tetragonal Li$_{4}$WO$_{5}$ in #79 by HSE06 → calculated E$_{gap}$ 5.0 eV; vs measured: Li4WO5 (P-1): optical gap 4.12 eV (powder, absorption onset in UV-Vis diffuse reflectance)
Cu2SiTe3 in Cc by HSEsol → calculated E$_{gap}$ 1.0 eV
Ta$_{2}$AlC MAX phase, NM calculation by r²SCAN → calculated E$_{gap}$ 0.0 eV; vs measured: Ta2AlC (211 MAX phase, P63/mmc): band gap 0 eV (a metal, no gap)
monoclinic Zn$_{8}$AsP$_{7}$Se$_{8}$S$_{16}$ in #8 by r²SCAN+D4 → calculated E$_{gap}$ 2.0 eV
rhombohedral NaMg$_{4}$P$_{3}$ in #166 by r²SCAN → calculated E$_{gap}$ 1.7 eV
Mg3V2O8 in Cmce by GW (G0W0 from r²SCAN) → calculated E$_{gap}$ 5.9 eV; vs measured: optical gap 3.85 eV (fundamental absorption boundary, optical absorption)
monoclinic Y$_{3}$NTe$_{3}$ in #14 by HSE06 → calculated E$_{gap}$ 1.8 eV
hydrohalite (NaCl·2H$_{2}$O) by HSE06 → calculated E$_{gap}$ 6.6 eV
monoclinic Zn$_{16}$PO$_{15}$ in #8 by B3LYP → calculated E$_{gap}$ 1.5 eV
Zr9C4O2 in P-3c1 by r²SCAN → calculated E$_{gap}$ 0.0 eV
Mg$_{2}$Ni$_{3}$Si Laves phase by r²SCAN → calculated E$_{gap}$ 0.0 eV
GdGa3 in P63/mmc by r²SCAN → calculated E$_{gap}$ 0.0 eV
orthorhombic ScGeSe$_{3}$ in #36 by r²SCAN+D4 → calculated E$_{gap}$ 0.0 eV
monoclinic LaCuS$_{2}$ in #14 by HSE06 → calculated E$_{gap}$ 2.2 eV
MgSbO3 in R3 by HSE06 → calculated E$_{gap}$ 3.0 eV
hexagonal Ra$_{3}$Te$_{2}$O$_{9}$ in #194 by HSE06 → calculated E$_{gap}$ 4.3 eV
monoclinic Bi$_{2}$ZrO$_{5}$ in #14, NM calculation by r²SCANh → calculated E$_{gap}$ 3.0 eV
triclinic Li$_{2}$C$_{2}$O$_{2}$N$_{8}$·4H$_{2}$O in #2 by DD-r²SCANH → calculated E$_{gap}$ 6.3 eV
trigonal Ca$_{2}$In$_{2}$S$_{5}$ in #164 by G0W0 with spin-orbit coupling → calculated E$_{gap}$ 2.2 eV
Hf2N in P42/mnm by PBEsol → calculated E$_{gap}$ 0.0 eV
rhombohedral Bi$_{16}$HfSn$_{15}$O$_{56}$ in #148 by r²SCAN → calculated E$_{gap}$ 3.1 eV
trigonal Ba$_{2}$SnTe$_{3}$ in #164 by r²SCAN+rVV10 → calculated E$_{gap}$ 1.6 eV
tetragonal TiRh$_{4}$In$_{3}$ in #139 by r²SCAN → calculated E$_{gap}$ 0.0 eV
orthorhombic SrPbGeO$_{4}$ in #19 by HSE06 → calculated E$_{gap}$ 4.8 eV
ScSbO4 in Pbcn by HSE06 → calculated E$_{gap}$ 5.0 eV
orthorhombic Na$_{3}$Ca$_{2}$BiO$_{6}$ in #70 by DD-r²SCANH with spin-orbit coupling → calculated E$_{gap}$ 4.6 eV
orthorhombic SiAs$_{2}$ by HSE06 → calculated E$_{gap}$ 1.5 eV
cubic Sc$_{11}$Ir$_{4}$ in #225 by r²SCAN → calculated E$_{gap}$ 0.0 eV
cubic Y$_{27}$GeN$_{26}$ in #225 by HSE06 → calculated E$_{gap}$ 0.0 eV
La5CuAg4 in P4/mmm by r²SCAN → calculated E$_{gap}$ 0.0 eV
LuBi2O4Cl in P4/mmm by HSE06 → calculated E$_{gap}$ 2.5 eV
trigonal ZnGeTeO$_{6}$ in #149 by r²SCANh → calculated E$_{gap}$ 3.8 eV